Calculated properties

According to r²SCAN, Ga2In2Se3S (space group #6) (remark: doubtful) has an electron band mass of 0.39 m₀.
According to GGA-PBEsol, K2CaSnS4 (space group P2/m) has a V/N of 25 Å3/atom.
According to r²SCAN, AgLaSrSe3 (space group #63) has a direction-averaged hole mass m_h (harmonic mean) of 0.762 m₀.
According to GGA-PBEsol, CaSrBa3O5 (space group #8) has a largest normal-mode wavenumber at the simulation cell's Brillouin-zone center of 347.4 cm⁻¹.
At the PBEsol0 level, NaPN2 (space group #227) shows a calculated VBM–CBM gap of 2.2 eV.
According to GGA-PBEsol, SrBa2Br6 (space group #189) has a direction-averaged hole mass m_h (harmonic mean) of 0.921 m₀, a G_VRH of 14.80 GPa, a Young's modulus E in the Hill approximation of 38.76 GPa, an elastic constant C11 of 54.48 GPa and an elastic constant C12 of 28.53 GPa.
At the HSE03+SOC level, CoIrRuNb (space group #47) (+1.6% (001) biaxial strain, out-of-plane dimension fixed) shows a DOS within ~0.2 eV of E_F of 0.539 states/eV per atom, a Fermi-surface average of v_F of 5.166 10⁵ m/s, an elastic strain energy of 14.42 meV atom⁻¹ and an average of the two in-plane principal stresses (tension taken as positive) of 10.14 GPa.
At the DD-r²SCANH+SOC level, Ba2TiPtO6 (space group Fm-3m) (on the lattice of Ba2ZrPtO6) shows a calculated VBM–CBM gap of 2.1 eV.
According to GGA-PBEsol, ZnRhHfSc (space group #99) has an elastic constant C44 of 61.22 GPa, an unscreened plasma energy averaged over polarisation directions of 4.345 eV, a free-carrier plasma energy in the ab plane of 4.618 eV, a bare c-axis plasma frequency ω_p,c of 3.738 eV, a ⟨ρλ⟩ (orientational average) of 10.96 10⁻¹⁶ Ω m² and a product of resistivity and electron mean free path in the ab plane of 9.786 10⁻¹⁶ Ω m².
At the LDA level, ordered Ta0.25Nb0.75Ru (space group #44) shows a calculated VBM–CBM gap of 0.0 eV.
According to rev-vdW-DF2, PtMo3Hf2 (space group #166) has a V/N of 18 Å3/atom.
According to rSCAN, CrSrF6 (space group #149) has a direction-averaged hole mass m_h (harmonic mean) of 6.410 m₀ and a max. atomic spin moment m_s of 1.922 Bohr magnetons.
At the r²SCAN+D3(BJ) level, boron monoselenide (space group #42) shows a V/N of 16 Å3/atom.
At the SevenNet-l3i5 (machine-learned potential) level, VZrCN (space group I41md) shows a V/N of 11 Å3/atom.
At the r²SCAN+rVV10 level, FePSe (space group Pmn21) shows a formation energy per atom of -0.3 eV atom⁻¹.
At the PET-MAD-S 1.6 (machine-learned potential) level, TlCdRhF6 (space group P312) shows a V/N of 18 Å3/atom.
Measurements on unstrained GeO2 (P3121) find a highest zone-centre phonon of 960 cm⁻¹ (Raman). According to r²SCAN, alpha-quartz germanium dioxide (space group #152) (ε = +1.6% along [1-100], all other strain components zero) (remark: without LO-TO splitting) has an ω_max(Γ) of 946 cm⁻¹.
According to GGA-PBEsol, In3B4P6As (space group #160) has a calculated VBM–CBM gap of 0.0 eV.
At the MACE-MPA-0 (machine-learned potential) level, TaAuNi2 (space group I4/mmm) shows a G_VRH of 87.17 GPa, a Young's modulus E in the Hill approximation of 231.2 GPa, an elastic constant C11 of 289.2 GPa, an elastic constant C12 of 171.9 GPa, an elastic constant C13 of 194.4 GPa and an elastic constant C33 of 298.9 GPa.
According to GGA-PBEsol, Cd2Hg2SeTe3 (space group #38) has a bulk modulus of 43 GPa.
At the TM level, AlHf4PC2 (space group #187) shows a DOS within ~0.2 eV of E_F of 0.395 states/eV per atom.
According to HSEsol, GaAlCaSr (space group #216) has a calculated VBM–CBM gap of 0.0 eV.
At the HSE level, Sr3STe2 (space group #139) shows a formation energy per atom of -2.0 eV atom⁻¹.
According to HSE, wurtzite indium bismuthide has a calculated VBM–CBM gap of 0.0 eV.
According to r²SCAN+rVV10, Pt2Cu2Ti (space group #139) has a formation energy per atom of -0.3 eV atom⁻¹.
According to r²SCAN, CdAgBi (space group P63mc) has a V/N of 26 Å3/atom.
At the optPBE-vdW level, Ca2MgNBi (space group #123) (remark: without LO-TO splitting) shows an ω_max(Γ) of 404 cm⁻¹.
At the r²SCAN level, MgCd2Zn5S8 (space group P3m1) shows a V/N of 21 Å3/atom.
At the GGA-PBEsol level, Lu2SiSe (space group P4/mmm) shows a V/N of 22 Å3/atom.
At the SCAN+rVV10 level, RhNaF6 (space group #148) shows a DOS within ~0.2 eV of E_F of 0.669 states/eV per atom, a degree of spin polarisation around E_F of -100 % and a max. atomic spin moment m_s of 1.193 Bohr magnetons.
According to HSE, Al2InNP2 (space group #119) (+1.5% shear, axes [100] and [001]) has a calculated VBM–CBM gap of 1.1 eV.
In the lab, BN (hexagonal (h-BN), P63/mmc) shows a smallest direct gap of 6.45 eV (film, doped, 300 K, photocurrent excitation spectroscopy). According to GW (G0W0 from HSE06), boron nitride (space group #42) (P = 1 GPa) has a calculated minimum vertical band gap of 6.880 eV.